DFT results

PBEsol run on NiRuSi2 (110) [P4/mmm], 8.2 Å film finished: mean distance to the nearest neighbour = 2.411 Å, distance between the film's outermost nuclei = 6.283 Å, shortest distance between two atoms = 2.352 Å
PBEsol run on C2SiV (11-20) [R3m], 9.3 Å film finished: mean distance to the nearest neighbour = 1.864 Å, distance between the film's outermost nuclei = 7.784 Å, shortest distance between two atoms = 1.800 Å
optB88-vdW run on ordered Ta0.5Nb0.5S2 [P2/m], ultrathin sheet, 2 layers finished: density of states within about 0.2 eV of the Fermi level = 0.538 states/eV per atom
PBE run on Hf2Ti6CN7 [I4/mmm] finished: density of states within about 0.4 eV of the Fermi level = 0.375 states/eV per atom
HSE06@PBE run on ordered In0.5Ga0.5S, ultrathin sheet finished: ionization energy = 6.9 eV
PBEsol run on ordered Na2MgSe0.5S1.5 [Fmm2] finished: mean distance from S to its 6 nearest neighbours = 2.678 Å
PW91 run on face-centered cubic silver, Au_Ag defect, 1 in 27 (remark: doubtful) finished: density of states within about 0.4 eV of the Fermi level = 0.268 states/eV per atom
PBE run on ordered Zr0.75Ti0.25O2 [I-42m], neutral Li_i defect, 24-atom cell finished: largest shift of a host atom = 0.300 Å
HSE06 run on ordered Cd0.5Zn0.5Se0.5Te0.5 [P3m1], neutral Cd_Te defect, 36-atom cell (remark: doubtful) finished: net spin moment of the cell = 0.000 μB
PBE run on NiAs-type IrSn [P63/mmc], (11-20) surface, 8.1 Å film finished: work function = 4.6 eV
r2SCAN run on SrCa2F6 [I4/mmm], neutral Sr vacancy, 36-atom cell finished: calculated widest gap near the Fermi level = 7.605 eV, calculated gap between filled and empty levels = 0.029 eV
PBEsol run on MoO3-II [P21/m], sheet, 2 layers finished: electron affinity = 6.8 eV; vs expt.: MoO3 (Pnma): electron affinity 6.4 eV
PBEsol run on InGaBi2 [P-4m2], (001) surface, 4.8 Å film finished: surface energy = 0.3 J/m²
r2SCAN+D3(BJ) run on MoNbS8W2 [P-6m2], Sb_S defect (site 4 of 4), 3.12% Sb finished: lattice constant a = 3.192 Å, lattice constant c = 25.11 Å, mean distance from the doped site to its 3 nearest neighbours = 2.921 Å, change in volume per atom = 1.192 %
r2SCAN run on MgAg3 [I4/mmm], (100) surface, 4.1 Å film finished: work function = 4.1 eV
MACE-MPA-0 (machine-learned potential) run on lithium iron(II) chloride [Cmmm], neutral V_Li defect, 28-atom cell, from the pure elements finished: formation energy = 2.4 eV
PBEsol run on Co3InN [Pm-3m] finished: density of states within about 0.4 eV of the Fermi level = 0.783 states/eV per atom, spin polarisation near the Fermi level = -36.39 %, highest zone-centre vibration of the computed cell = 630.2 cm⁻¹, largest spin moment on one atom = 0.820 μB
PBEsol run on ordered MoS0.75Se1.25 [P3m1], Sc_Mo defect (site 2 of 4), 1 in 12 (remark: doubtful) finished: net spin moment of the cell = 0.169 μB, largest spin moment on one atom = 0.066 μB
r2SCAN+D3(BJ) run on 2H ε-gallium selenide, ultrathin sheet, 2 layers finished: calculated band gap = 2.0 eV; vs expt.: GaSe (monolayer, P-6m2): band gap 3.5 eV (monolayer, film, scanning tunnelling spectroscopy)
r2SCAN run on PtS2Se2Zr, ultrathin sheet (remark: doubtful) finished: ionization energy = 6.1 eV
r2SCAN run on niobium arsenide [I41md], Si_As defect, 1 in 18 finished: lattice constant a = 3.454 Å, lattice constant c = 11.76 Å, mean distance from the doped site to its 6 nearest neighbours = 2.609 Å, change in volume per atom = -0.187 %
PBE run on Cl4PbSn, ultrathin sheet finished: ionization energy = 6.8 eV
r2SCAN run on 3C-silicon carbide finished: bulk modulus = 227 GPa; vs expt.: bulk modulus 225 GPa (zinc blende (3C, beta), quoted earlier experiment)
PBEsol run on ordered Ta0.5Nb2.5S2O2 [Pm] finished: volume = 16 Å³ per atom